Calculated properties

| crystal | space group | case | method | result | experiment |
|---|---|---|---|---|---|
| Ta3SBr7 | No. 8 | uniaxial [010] strain of +3% | r2SCAN+D3(BJ) | calculated smallest direct gap 0.987 eV | - |
| AgAlSe2 | Pna21 | - | DD-RSH-CAM | calculated smallest direct gap 2.998 eV | AgAlSe2 (I-42d): band gap = 2.5 eV |
| C4N4O4Si | No. 14 | - | HSE06+D3(BJ) | calculated smallest direct gap 7.376 eV | - |
| RbTe | No. 55 | uniaxial [100] strain of +2.4% | GW (G₀W₀@PBE) | calculated smallest direct gap 2.240 eV | - |
| ZnIn2GeO6 | No. 146 | uniaxial [0001] strain of -0.8% | GW (G₀W₀@r2SCAN) | calculated smallest direct gap 3.517 eV | - |
| Al5GaN5As | No. 1 | biaxially strained by +2.4% in the (001) plane | DD-PBE0 | calculated smallest direct gap 2.000 eV | - |
| SrMgZnF6 | No. 149 | biaxially strained by +1% in the (0001) plane | HSE06 | calculated smallest direct gap 7.783 eV; energy relative to the unstrained cell 0.767 meV/atom; mean in-plane stress, positive in tension 1.108 GPa | - |
| Ag2InF5 | No. 63 | biaxially strained by +1% in the (010) plane | LDA | calculated smallest direct gap 1.018 eV | - |
| Ga2Te5 | No. 36 | uniaxial [100] strain of +0.8% | HSE06+D3 | calculated smallest direct gap 1.432 eV | Ga2Te5 (I4/m): smallest direct gap = 1.36 eV (film, optical absorption corrected for scattering) |
| ordered Cd0.75Hg0.25Se | No. 38 | - | HSE06 | calculated smallest direct gap 0.988 eV | - |
| Sn2TeO5 | P-421c | - | LDA | calculated smallest direct gap 0.916 eV | - |
| Cs3SbF6 | No. 146 | using the Rb3SbF6 cell parameters | RS-DDH | calculated smallest direct gap 7.686 eV | - |